DFT results

We ran DFT (r2SCAN) on HfTiSn2O8 (P3m1) (remark: doubtful: it includes the strain energy of another functional's geometry) and found that its energy of mixing from HfTi3O8 and HfSn3O8 in the P3m1 structure is -18.86 meV/atom.
We ran DFT (PBEsol) on N on the O site (site 1 of 4) in ordered Hf0.5Ti0.5O2 (Pmn2_1) (1 in every 16 substituted) and found that its lattice constant a is 3.903 Å, its lattice constant b is 6.240 Å, its lattice constant c is 9.170 Å, its mean distance from the doped site to its 3 nearest neighbours is 2.049 Å and its change in volume per atom is 0.461 %.
When CrNbS4 (Cm) is calculated with PBE+D3(BJ), the mean spacing of the layers is 5.778 Å.
We ran MACE-MPA-0 (machine-learned potential) on Ni3RuGeSi (Pmn2_1) and found that its shear modulus (Hill average) is 56.84 GPa, its Young's modulus (Hill average) is 155.3 GPa, its highest zone-centre vibration of the computed cell is 352.4 cm⁻¹ and its energy of mixing from Ni4GeSi and Ru4GeSi in the Pmn21 structure is 2.406 meV/atom.
We ran DFT (PBEsol) on a (11-20) slab of CuPt-ordered In0.5Al0.5P (R3m) (t_film = 8.0 Å) and found that its electron affinity is 4.17 eV.
In experiments on BaF2 (Fm-3m), the volume is 19.86 Å³/atom (diffraction). We ran DFT (PBE) on cubic barium fluoride (Fm-3m) and found that its volume is 20.5 Å³ per atom.
We ran DFT (PBE) on a (11-20) slab of Cs2O (caesium oxide) (R-3m) (t_film = 4.3 Å) and found that its mean distance to the nearest neighbour is 2.655 Å, its distance between the film's outermost nuclei is 2.707 Å and its shortest distance between two atoms is 2.655 Å.
When a (11-20) slab of ZrTaCN (R3m) (t_film = 4.8 Å) is calculated with MS2 (remark: doubtful: it includes the strain energy of another functional's geometry), the surface energy is 3.18 J/m².
We ran rSCAN on CuInHfO4 (Imma) (remark: doubtful: a reported test of magnetic order or of stability may not show what is said of it) and found that its computed band gap is 0.82 eV.
We ran DFT (PBEsol) on a neutral Y vacancy in Y2Zr2O7 (yttrium zirconate) (Fd-3m) (relative to the pure elements, supercell of 44 atoms) and found that its formation energy is 14.06 eV.
We ran DFT (PBEsol) on a (0 0 1) slab of ordered Sc0.8In0.2N (I4/m) (t_film = 4.5 Å) and found that its surface energy is 1.19 J/m².
We ran HSE06@PBE on pyrite-type platinum diphosphide (Pa-3) and found that its computed smallest direct gap is 2.129 eV.
We ran revPBE on a (0 0 1) slab of C49 titanium disilicide (Cmcm) (t_film = 7.1 Å) (remark: doubtful: it includes the strain energy of another functional's geometry) and found that its surface energy is 1.47 J/m².
When TiNbGa2 (Pmmm) is calculated with rev-vdW-DF2, the volume is 16.0 Å³ per atom.
We ran DFT-LDA on the (001) surface of BaAg2TiSe4 (I222) (8.4 Å film) and found that its electron affinity is 4.53 eV.
When Ni substituting for Co in H4CoO2Cl2 (C2/m) (1 in 4) is calculated with DFT (r2SCAN), the net spin moment of the cell is 11 μB and the largest spin moment on one atom is 2.665 μB.